compound & space group & case & method & remark & result & expt. \\
\hline
ScNaP2O7 & P2_1/c, no. 14 & - & r2SCAN+rVV10 & - & volume 12.6 Å³/atom & volume = 13.09 Å³/atom (293 K, diffraction) \\
Y-Ni-Ga compound YNiGa4 & Cmcm, no. 63 & (112) slab, NSP calculation & DFT (r2SCAN) & - & work function 4.21 eV & - \\
SnAg2SeS2 & Cmc2_1, no. 36 & - & DFT (r2SCAN) & - & formation energy -0.31 eV/atom & - \\
orthorhombic NbCaO3 & - & - & r2SCAN+rVV10 & - & computed band gap 0.00 eV & - \\
cerium thorium silicide (CeThSi) & I4/mmm, no. 139 & - & r2SCAN+rVV10 & - & bulk modulus 83 GPa & - \\
Cd2MgSe2S & Cmc2_1, no. 36 & - & hybrid DFT (HSE06) & - & computed least direct gap 2.46 eV & - \\
HfZrO4 & P-4m2 & Mg on Hf's site & the study of a defect (r2SCAN, against HSE06's band edges) & - & defect's formation energy in mid-gap, under the growth that favours it -0.21 eV & - \\
Ca-Ir-Sn compound CaIrSn2 & Cmcm, no. 63 & - & DFT (r2SCAN) & - & volume 22.2 Å³/atom & - \\
ZrGeTe4 & Cmc21 & - & vdW-DF3-opt2 & - & density 6.36 g/cm³; energy above competing phases -3 meV/atom & - \\
chalcopyrite SnMgP2 & - & - & DFT (r2SCAN) & - & electronic permittivity by r2SCAN 8.12 & - \\
zirconium telluride (ZrTe3) & P2_1/m, no. 11 & - & r2SCAN+D4 & - & exfoliation energy 18.7 meV/Å² & - \\
CuSbTe & Pnma, no. 62 & - & DFT (r2SCAN) & - & net magnetic moment 0.00 μB/atom & - \\
thallium mercury chloride (TlHgCl3) & Pnma, no. 62 & (110) slab & r2SCAN+rVV10 & - & surface energy 0.27 J/m2 & - \\
cadmium manganese nitride (CdMn31N32) & I4/mmm, no. 139 & - & DFT (r2SCAN) & - & density 6.31 g/cm³; energy above competing phases 31 meV/atom; cohesive energy 4.51 eV/atom; states at Fermi level 0.29 per eV per atom & - \\
magnesium mercury telluride (MgHg4Te5) & Cmc2_1, no. 36 & (110) slab & r2SCAN+rVV10 & - & surface energy 0.23 J/m2 & - \\
Y3Ga5O12 & Ia-3d & interstitial Ag & the study of a defect (r2SCAN, against HSE06's band edges) & - & defect's formation energy in mid-gap, under the growth that favours it 4.95 eV; interstitial's formation energy in mid-gap, from its element 4.95 eV & - \\
trirutile Al2TeO6 & - & - & hybrid DFT (HSE06) & - & volume 9.6 Å³/atom & - \\
zirconium titanium oxide (ZrTi7O16) & Immm, no. 71 & - & r2SCANh & - & volume 10.6 Å³/atom & - \\
Sn2SeS & Pmn2_1, no. 31 & - & r2SCAN+rVV10 & - & net magnetic moment 0.00 μB/atom & - \\
Cs12Pb11CuBr24Cl12 & P-1 & - & HSEsol & the magnetic order is undecided & largest atomic moment 0.61 μB; magnetisation 0.01 T & - \\
tantalum niobium sulfide (Ta2NbS6) & Cmcm, no. 63 & - & DFT (r2SCAN) & - & share of the equilibrium shape on its main form of face 85 %; elongation of the equilibrium shape 1.08 & - \\
silver ruthenium bromide (Ag2RuBr6) & R-3, no. 148 & - & r2SCAN+rVV10 & - & formation energy -0.40 eV/atom & - \\
nickel gold antimonide (NiAuSb4) & P2_1/c, no. 14 & - & DFT (r2SCAN) & - & shear modulus 45 GPa; Young's modulus 116 GPa & - \\
Mg3Ga2Ge3 & Pnma & - & DFT (r2SCAN) & - & net magnetic moment 0.00 μB/atom & - \\